Computed values

Q: What does PBE give for SnSi5C6 in P31m?
A: The lattice constant a is 5.493 Å and the lattice constant c is 5.200 Å.

Q: What does LDA give for the (001) surface of Li in Fm-3m (12.9 Å film)?
A: The density of states within about 0.2 eV of the Fermi level is 0.500 states/eV per atom.

Task: estimate the r²SCAN result for cubic Al4Ru3Ni in Im-3m.
Answer: volume 12.9 Å³ per atom

Q: What does PBEsol give for the (111) L12 Ni3Pt surface (8.3 Å thick film)?
A: The mean distance to the nearest neighbour is 2.505 Å, the distance between the film's outermost nuclei is 6.251 Å and the shortest distance between two atoms is 2.487 Å.

Q: What does PBEsol give for bcc molybdenum?
A: The density of states within about 0.2 eV of the Fermi level is 0.623 states/eV per atom and the mean Fermi velocity is 7.850 10⁵ m/s.

Q: What does PBE give for L10 FePt in P4/mmm?
A: The net magnetic moment is 1.60 μB per atom.
When FePt (P4/mmm) is measured, the net moment is 1.7 μB/atom.

Q: What does vdW-DF-C09 give for a sheet of In5GaTe3Se3 in Cm (1 layer)?
A: The electron affinity is 4.02 eV.

Task: estimate the r²SCAN result for the (100) orthorhombic Mo2Nb surface in Fmmm (4.8 Å thick film).
Answer: work function 3.62 eV

Q: What does r²SCAN+rVV10 give for a 2D sheet of ordered Hf0.5Zr0.5VS4?
A: The net magnetic moment is 0.17 μB per atom.

Q: What does PBE give for a substitutional lead impurity at the gallium site in rhombohedral AlGaO3 in R3c (sublattice concentration 1/8)?
A: The lattice constant a is 5.005 Å, the lattice constant c is 13.40 Å, the mean distance from the doped site to its 6 nearest neighbours is 2.301 Å and the change in volume per atom is 3.207 %.

Task: estimate the r²SCAN result for Si5C4Ge in Imm2.
Answer: formation energy -0.04 eV per atom

Task: estimate the MACE-MPA-0 (machine-learned potential) result for the (001) surface of ullmannite (nickel antimony sulfide) (8.9 Å thick film).
Answer: surface energy 0.53 J/m²

Task: estimate the PET-OMat-S+D3(BJ) (machine-learned potential) result for a 2D sheet of monoclinic ordered AsSbSe0.5Te2.5 in Pm (2 layers thick).
Answer: cleavage energy 0.43 J/m²

Q: What does PBEsol give for Se substituting for S in NaInS2 in R-3m (1 in 14)?
A: The calculated widest gap near the Fermi level is 1.712 eV and the calculated gap between filled and empty levels is 1.712 eV.
Experimentally, undoped NaInS2 (R-3m) has a band gap of 2.3 eV.

Q: What does PBEsol give for monoclinic Li5NaCl4Br2 in C2/m?
A: The bulk modulus is 30 GPa.

Q: What does PBEsol give for a substitutional oxygen impurity at the arsenic site in a sheet of boron arsenide (sublattice concentration 1/16)?
A: The work function is 4.05 eV.

Task: estimate the MACE-MPA-0 (machine-learned potential) result for the (111) surface of ceria (CeO2) in Fm-3m (9.3 Å film).
Answer: surface energy 0.58 J/m²
When CeO2 (Fm-3m) is measured, the mean surface energy is 1.16 J/m² (surface enthalpy, anhydrous surface, averaged over facets, calorimetry on nanoparticles).

Q: What does PBE give for rhombohedral CdPbSeTe in R3m?
A: The lattice constant a is 4.361 Å, the lattice constant c is 21.28 Å, the density is 7.476 g/cm³, the mean distance to the nearest neighbour is 3.006 Å and the shortest distance between two atoms is 2.924 Å.

Q: What does PBE give for a substitutional antimony impurity at the cobalt site in monoclinic SnCoNa2O4 in C2/m (sublattice concentration 1/4)?
A: The lattice constant a is 11.08 Å, the lattice constant b is 3.192 Å, the lattice constant c is 5.677 Å, the mean distance from the doped site to its 6 nearest neighbours is 2.297 Å and the change in volume per atom is 4.655 %.

Q: What does PBEsol give for rhombohedral B2NP in R3m (remark: doubtful: the gap is so narrow that the bands may be crossed or inverted)?
A: The calculated band gap is 0.06 eV.

Q: What does Stillinger-Weber (force field) give for zinc-blende cadmium selenide in F-43m?
A: The longitudinal speed of sound in a polycrystal is 4.072 km/s, the transverse speed of sound in a polycrystal is 2.333 km/s and the elastic Debye temperature is 255.1 K.
Experiment gives CdSe (P63mc) a longitudinal speed of sound of 3.86 km/s (single crystal, 300 K, piezoelectrically active mode), a transverse speed of sound of 1.54 km/s (300 K) and a Debye temperature of 181 K.

Q: What does PBEsol give for the (100) orthorhombic PdCo3 surface in Imm2 (5.1 Å thick film)?
A: The work function is 4.54 eV.

Q: What does HSE06 give for a neutral sulfur-site vacancy (site 2 of 3) in trigonal ordered ZrS1.5Se0.5 in P3m1 (24 atoms per supercell) (remark: doubtful: the moment doesn't fit the electron count, so bands are partly filled on this k-mesh)?
A: The calculated gap between filled and empty levels is 0.000 eV, the net spin moment of the cell is 1.495 μB and the largest spin moment on one atom is 0.178 μB.

Task: estimate the SevenNet-l3i5 (machine-learned potential) result for tetragonal ordered Sr0.5Ca0.5WO4 in I-4.
Answer: elastic constant C44 22.90 GPa, Poisson's ratio (Hill average) 0.323, longitudinal speed of sound in a polycrystal 4.096 km/s, transverse speed of sound in a polycrystal 2.092 km/s and elastic Debye temperature 286.3 K